Calculated properties

monoclinic zinc bismuth niobium nitride (Zn$_{2}$BiNbN$_{4}$) (Pm), -1.5% biaxial strain in the (010) plane; PET-OMAD-S (machine-learned potential); average volume per atom 12.8 Å³/atom
trigonal zirconium disulfide (ZrS$_{2}$) (P$\bar{3}$m1); vdW-DF-C09; computed VBM–CBM gap 0.55 eV; vs measured: band gap = 1.68 eV (C6, indirect)
cubic boron nitride (BN) (F$\bar{4}$3m); DFT (PBE); directional harmonic mean hole mass ⟨1/m$_{h}$*⟩⁻¹ 0.522 m_e
orthorhombic tin magnesium oxide (Sn$_{2}$MgO$_{3}$) (Cmm2); PBE+D3(BJ); ρ 5.016 g/cm3; mean nearest-neighbour distance 2.073 Å; lattice constant a 5.419 Å; c 4.657 Å; mean bond length between the Mg site and its 4 nearest neighbours 2.003 Å
hexagonal ordered Hg$_{0.5}$Zn$_{0.5}$Se (P6$_{3}$mc); Stillinger-Weber (force field); average volume per atom 25.3 Å³/atom
orthorhombic magnesium aluminum arsenide (Mg$_{10}$AlAs) (Amm2); MACE-MPA-0 (machine-learned potential); average volume per atom 21.7 Å³/atom
hcp yttrium (P6$_{3}$/mmc), at 4 GPa; PET-MAD-S 1.6 (machine-learned potential); average volume per atom 30.3 Å³/atom; vs measured: Y (P63/mmc) at ambient pressure: volume = 33.01 Å³/atom (diffraction)
tetragonal ordered Hf$_{0.5}$Zr$_{0.5}$S$_{2}$ (P$\bar{4}$m2); DFT (LDA) (remark: without LO-TO splitting); highest phonon wavenumber at q = 0 (without LO–TO splitting) 380 cm^-1
orthorhombic tin monosulfide (Pnma), +2.4% biaxial strain in the (100) plane; DFT (LDA); average volume per atom 23.7 Å³/atom; vs measured: unstrained SnS (Pnma): volume = 24.54 Å³/atom (diffraction)
triclinic ordered Sn$_{0.5}$Si$_{0.25}$Ge$_{0.25}$O$_{2}$ (P1), +1.6% biaxial strain in the (010) plane, other dimensions held; DFT (PBEsol); mean nearest-neighbour distance 1.783 Å; min. Ge–1NN distance 1.748 Å; largest Ge–ligand distance in the first coordination shell 1.751 Å
trigonal ordered Ge$_{0.875}$Si$_{0.125}$C (P3m1), -0.8% biaxial strain in the (0001) plane; rev-vdW-DF2; near-Fermi-level density of states (DOS, window half-width ≈ 0.4 eV) 0.170 states/eV per atom; strain energy per atom 1.768 meV per atom; average in-plane stress (tensile positive) -2.808 GPa
cubic ordered Sn$_{0.5}$Si$_{0.5}$O$_{2}$ (F$\bar{4}$3m), at 1.5 GPa; rigid-ion Morse (force field); average volume per atom 22.2 Å³/atom